DFT results

rock-salt MgS in Fm-3m; PBEsol; average high-frequency dielectric constant: 5.537; direction-averaged n(0): 2.353; birefringence Δn (ne − no): 0.000 [expt.: electronic permittivity 5.11 (rock-salt), refractive index 2.268 (at 589 nm, 298 K)]
3C-SiC in F4̄3m, under biaxial strain of +1% in the (001) plane; PBE+D3(BJ); average high-frequency dielectric constant: 6.984; direction-averaged n(0): 2.643; birefringence Δn (ne − no): -0.013 [expt.: unstrained SiC (3C, F-43m): electronic permittivity 6.52 (300 K); unstrained SiC (cubic, F-43m): refractive index 2.6525 (at 589 nm, 300 K, high purity, defect free); unstrained SiC (phase not stated): size of the birefringence 0.043 (visible)]
PbTiO2Se in P4mm; PBEsol (remark: doubtful); average high-frequency dielectric constant: 9.892; direction-averaged n(0): 3.145
Ca₂AsCl in P3m1, under biaxial strain of +3% in the (0001) plane; LDA; average high-frequency dielectric constant: 5.181
ordered Cd₀.₅Zn₀.₅S₀.₇₅Se₀.₂₅ in P3m1; PBE (remark: doubtful); average high-frequency dielectric constant: 6.579; direction-averaged n(0): 2.565
YAlN₂ in P3m1; PBE; average high-frequency dielectric constant: 6.113; direction-averaged n(0): 2.472; birefringence Δn (ne − no): -0.139
ordered Cd₀.₅Hg₀.₅Br₂ in P4̄m2; PBE+D3(BJ); average high-frequency dielectric constant: 4.313; direction-averaged n(0): 2.077
CdHg₂Te₃ in C2, [100] axis strained uniaxially by -1.5%; PBE (remark: doubtful); average high-frequency dielectric constant: 11.49; direction-averaged n(0): 3.389
LaInTe₃ in P3m1; PBE+D3(BJ) (remark: doubtful); average high-frequency dielectric constant: 12.26; direction-averaged n(0): 3.502
wurtzite GaP in P6₃mc, [112̄0] axis strained uniaxially by +0.8%; PBEsol (remark: doubtful); average high-frequency dielectric constant: 10.42; direction-averaged n(0): 3.227 [expt.: unstrained GaP (F-43m): electronic permittivity 9.1 (optical dielectric constant), refractive index 3.31 (visible)]
Al₃PAsSb in P3m1; PBEsol (remark: doubtful); average high-frequency dielectric constant: 10.16; direction-averaged n(0): 3.187
ZrS2 in P42/nmc; PBE (remark: doubtful); average high-frequency dielectric constant: 13.84 [expt.: ZrS2 (P-3m1): electronic permittivity 9.23 (in the basal plane, infrared reflectivity)]
zincite (ZnO); PBE+D3 (remark: doubtful); average high-frequency dielectric constant: 5.312 [expt.: electronic permittivity 3.76]
wurtzite AlN in P63mc, +1% uniaxial strain along [1-100]; PBE; average high-frequency dielectric constant: 4.484 [expt.: unstrained AlN (P63mc): electronic permittivity 4.6]
K₂NaGaAs₂ in Ibam, under biaxial strain of -3% in the (001) plane; PBEsol (remark: doubtful); average high-frequency dielectric constant: 7.707; direction-averaged n(0): 2.776
YGaN2 in P3m1, -2.4% biaxial strain in the (0001) plane; PBE; average high-frequency dielectric constant: 7.071
cubic SrTiO₃; PBEsol; average high-frequency dielectric constant: 6.357 [expt.: electronic permittivity 6.2 (square of refractive index)]
ordered In₀.₅Sc₀.₅N in P3m1, 9 GPa; PBEsol (remark: doubtful); average high-frequency dielectric constant: 7.724
alpha-PbO2-type SnO₂; LDA (remark: doubtful); average high-frequency dielectric constant: 4.888; direction-averaged n(0): 2.211 [expt.: SnO2 (P42/mnm): electronic permittivity 4.05 (average over crystal directions); SnO2 (tetragonal, P42/mnm): refractive index 1.997 (293 K)]
wurtzite AlSb, under biaxial strain of +1.5% in the (0001) plane, other dimensions fixed; PBEsol (remark: doubtful); average high-frequency dielectric constant: 12.02; direction-averaged n(0): 3.467 [expt.: unstrained AlSb (F-43m): electronic permittivity 10.24; unstrained AlSb (cubic, F-43m): refractive index 3.2 (at 5000 nm)]
ordered Ba₀.₅Sr₀.₅Hf₀.₅Ti₀.₅O₃ in Pmm2, under biaxial strain of -1.5% in the (001) plane; LDA; average high-frequency dielectric constant: 5.133; direction-averaged n(0): 2.266
zinc-blende GaN, in the unit cell of AlN; PBEsol; average high-frequency dielectric constant: 5.518; direction-averaged n(0): 2.349; birefringence Δn (ne − no): 0.000 [expt.: unstrained GaN (zinc blende, F-43m): electronic permittivity 5.35 (single crystal, 300 K); unstrained GaN (zincblende, F-43m): refractive index 2.5 (at 413 nm)]
anatase-type ZrO₂, [001] axis strained uniaxially by -0.5%; LDA; average high-frequency dielectric constant: 4.477; direction-averaged n(0): 2.116; birefringence Δn (ne − no): -0.045 [expt.: unstrained ZrO2 (baddeleyite, P21/c): size of the birefringence 0.07 (single crystal, at 589 nm); unstrained ZrO2 (phase not stated): electronic permittivity 4.8 (from refractive index squared), refractive index 2.2 (mean index)]
RbCaInP2 in P-4m2; PBEsol (remark: doubtful); average high-frequency dielectric constant: 6.686
Na₃Cl₂F in I4/mmm; PBE+D3(BJ); average high-frequency dielectric constant: 2.339; direction-averaged n(0): 1.529; birefringence Δn (ne − no): -0.020
CsCl-type TlI in Pm3̄m; PBE; average high-frequency dielectric constant: 6.640 [expt.: TlI (Cmcm): electronic permittivity 7.7 (square of refractive index, labelled sodium D line)]
YSc₂InN₄ in I4̄m2, under biaxial strain of +2% in the (001) plane; PBE (remark: doubtful); average high-frequency dielectric constant: 10.44; direction-averaged n(0): 3.231
CdS in P6₃mc, 1.5 GPa; PBE (remark: doubtful); average high-frequency dielectric constant: 6.211; direction-averaged n(0): 2.492 [expt.: CdS (wurtzite, P63mc) at ambient pressure: electronic permittivity 5.32 (298 K), refractive index 2.529]
ordered Hf₀.₅Ti₀.₅O₂ in P4/mmm, in the unit cell of HfZrO₄; LDA (remark: doubtful); average high-frequency dielectric constant: 7.975; direction-averaged n(0): 2.824 [expt.: Hf0.5Ti0.5O2 (orthorhombic, Pbcn): refractive index 2.08 (film, at 550 nm, as deposited, XPS Hf:Ti 0.48:0.52)]
ordered AlTe₀.₅Se₀.₂₅S₀.₂₅ in P3m1; PBE+D3(BJ) (remark: doubtful); average high-frequency dielectric constant: 7.629
NaH in Fm3̄m, under biaxial strain of -0.5% in the (001) plane; AM05; average high-frequency dielectric constant: 3.217; direction-averaged n(0): 1.794; birefringence Δn (ne − no): 0.004 [expt.: unstrained NaH (Fm-3m): refractive index 1.47 (at 589 nm, 298 K)]
Ga₂AlPAs₂ in P3m1, under biaxial strain of -1.5% in the (112̄0) plane; PBEsol (remark: doubtful); average high-frequency dielectric constant: 11.19; direction-averaged n(0): 3.345